{"compound": "MgCd2Zn2Te5", "space_group": "R3m", "method": "PBEsol", "mh* (harmonic average over directions) [m0]": 0.225, "modulus of rigidity (Hill average) [GPa]": 15.81, "Hill-averaged Young's modulus [GPa]": 42.20, "elastic stiffness coefficient c11 [GPa]": 64.50, "elastic stiffness coefficient c12 [GPa]": 32.67}
{"compound": "TaAgPtNi", "space_group": "I-4m2", "method": "PET-OMat-S (machine-learned potential)", "remark": "without LO-TO splitting", "highest optical phonon frequency at Γ [1/cm]": 203}
{"compound": "MgAg2GeTe4", "space_group": "I-42m", "method": "r²SCAN", "remark": "without LO-TO splitting", "highest optical phonon frequency at Γ [1/cm]": 248}
{"compound": "Sr6Te2S3Se", "space_group": "C2", "method": "optB88-vdW", "remark": "doubtful: it includes the strain energy of another functional's geometry", "formation energy [eV atom⁻¹]": -2.16}
{"compound": "InAgCu2Sn8", "space_group": "I4/mmm", "method": "HSE06", "lowest zone-center optical phonon frequency (negative if imaginary) [1/cm]": 23.00}
{"compound": "NiRh2", "space_group": "Immm", "method": "r²SCAN", "crystallographic density Dx [g/cm3]": 11.52, "average nearest-neighbour interatomic distance [angstrom]": 2.581, "lattice parameter a [angstrom]": 2.672, "lattice constant b [angstrom]": 3.643, "lattice parameter c [angstrom]": 7.835, "average Ni-site bond length (12 nearest neighbors) [angstrom]": 2.617}
{"compound": "MgZrIrIn", "space_group": "F-43m", "method": "CAM-B3LYP", "cell volume per atom [Å^3/atom]": 17.7}
{"compound": "CsNaNb2O6", "space_group": "Pm", "method": "SG4", "one-third of the trace of the high-frequency dielectric tensor": 4.315, "polarization-averaged long-wavelength refractive index": 2.077}
{"compound": "nitrogen dioxide", "space_group": "Im-3", "system": "under 4 GPa", "method": "HSE06+D3", "lattice parameter a [angstrom]": 7.310, "crystallographic density Dx [g/cm3]": 2.347, "average nearest-neighbour interatomic distance [angstrom]": 1.186, "shortest O nearest-neighbour distance [angstrom]": 1.186, "longest O bond length in the first coordination shell [angstrom]": 1.186, "experimental value": "NO2 (solid, Im-3) at ambient pressure: density 1.979 g/cm³ (78 K); NO2 (Im-3) at ambient pressure: a = 7.753 Å (100 K, diffraction)"}
{"compound": "Be4TeO3", "space_group": "P-43m", "method": "r²SCAN", "cell volume per atom [Å^3/atom]": 10.4}
{"compound": "TiV2SiC4", "space_group": "P3m1", "method": "PBEsol", "D(E) averaged from about 0.2 eV below to about 0.2 eV above EF [states/eV per atom]": 0.389, "modulus of rigidity (Hill average) [GPa]": 68.40, "Hill-averaged Young's modulus [GPa]": 184.4, "elastic stiffness coefficient c11 [GPa]": 314.8, "elastic stiffness coefficient c12 [GPa]": 145.9, "elastic stiffness coefficient c13 [GPa]": 147.0}
{"compound": "Na3H2F", "space_group": "P-3m1", "method": "r²SCAN", "lowest zone-center optical phonon frequency (negative if imaginary) [1/cm]": 112.0, "one-third of the trace of the high-frequency dielectric tensor": 2.465, "polarization-averaged long-wavelength refractive index": 1.570, "Δn (ne − no)": -0.040}
{"compound": "MgCd2Hg2Te5", "space_group": "R3m", "system": "-1% isotropic strain within the (0001) plane", "method": "r²SCAN", "remark": "without LO-TO splitting", "highest optical phonon frequency at Γ [1/cm]": 261}
{"compound": "TiZrSnS6", "space_group": "Cm", "system": "+1.6% isotropic strain within the (001) plane", "method": "r²SCAN+D3(BJ)", "longest Sn bond length in the first coordination shell [angstrom]": 2.637, "strain component in the direction normal to (001) [%]": -0.965}
{"compound": "Ba4SiP", "space_group": "P4/mmm", "method": "PBEsol", "basal-plane ρλ [10⁻¹⁶ Ω m²]": 35.01, "c-axis resistivity scaling figure of merit (ρ0λ) [10⁻¹⁶ Ω m²]": 36.54, "Poisson's ratio νH in the Hill approximation": 0.337, "polycrystalline longitudinal elastic wave velocity vl [km/s]": 3.038, "transverse sound velocity vt of the polycrystalline aggregate [km/s]": 1.505, "θD from the mean sound velocity [K]": 149.7}
{"compound": "BaLa2Se4", "space_group": "Fd-3m", "method": "MN15", "theoretical band gap [eV]": 4.16}
{"compound": "MgCdSTe", "space_group": "P3m1", "system": "+1% uniaxial strain along [0001]", "method": "PBEsol", "strain energy per atom [meV per atom]": 0.474, "applied uniaxial stress (σ > 0 for tension) [GPa]": 0.560}
{"compound": "K4OBrI", "space_group": "I4mm", "method": "SevenNet-0 (machine-learned potential)", "cell volume per atom [Å^3/atom]": 34.4}
{"compound": "magnesium metaphosphate", "space_group": "C2/m", "method": "r²SCAN+D3(BJ)", "remark": "without LO-TO splitting", "highest optical phonon frequency at Γ [1/cm]": 1279}
{"compound": "FrRbK2OBr2", "space_group": "I4mm", "method": "LDA", "remark": "doubtful: it includes the strain energy of another functional's geometry", "formation energy [eV atom⁻¹]": -1.68}
{"compound": "Cd3ZnS4", "space_group": "P-43m", "method": "PET-MAD-S 1.6 (machine-learned potential)", "cell volume per atom [Å^3/atom]": 23.8}
{"compound": "Si5GeSn4", "space_group": "I-4m2", "system": "at 2 GPa", "method": "HSE06", "remark": "without LO-TO splitting", "highest optical phonon frequency at Γ [1/cm]": 386}
{"compound": "zinc cyanamide", "space_group": "R-3m", "method": "DSH", "theoretical min. direct gap [eV]": 5.383}
{"compound": "Ca2PbTe3", "space_group": "P-3m1", "method": "TASK", "mh* (harmonic average over directions) [m0]": 0.370}
{"compound": "Heusler MnCo2Ge", "method": "HISS", "remark": "doubtful", "cell volume per atom [Å^3/atom]": 13.7}
{"compound": "HfMoS3Te", "space_group": "P3m1", "system": "under 4 GPa", "method": "HSEsol", "theoretical band gap [eV]": 0.00}
{"compound": "Ba2TiSnO6", "space_group": "Fm-3m", "method": "PBEsol", "formation energy [eV atom⁻¹]": -2.77}
{"compound": "NbTi2InB", "space_group": "P4/mmm", "system": "using the HfTi2InB cell parameters", "method": "TM", "D(E) averaged from about 0.2 eV below to about 0.2 eV above EF [states/eV per atom]": 0.758}
{"compound": "Ge3SiC4", "space_group": "Pm", "method": "LDA", "theoretical band gap [eV]": 0.00}
{"compound": "ScPt2Ga", "space_group": "I4/mmm", "method": "HSE06", "theoretical band gap [eV]": 0.00}
{"compound": "RuAsSe", "space_group": "P2_1/c", "method": "optB88-vdW", "remark": "doubtful: it includes the strain energy of another functional's geometry", "formation energy [eV atom⁻¹]": -0.35}
{"compound": "Mg2HgZnTe3S", "space_group": "Cm", "method": "PBEsol", "formation energy [eV atom⁻¹]": -0.63}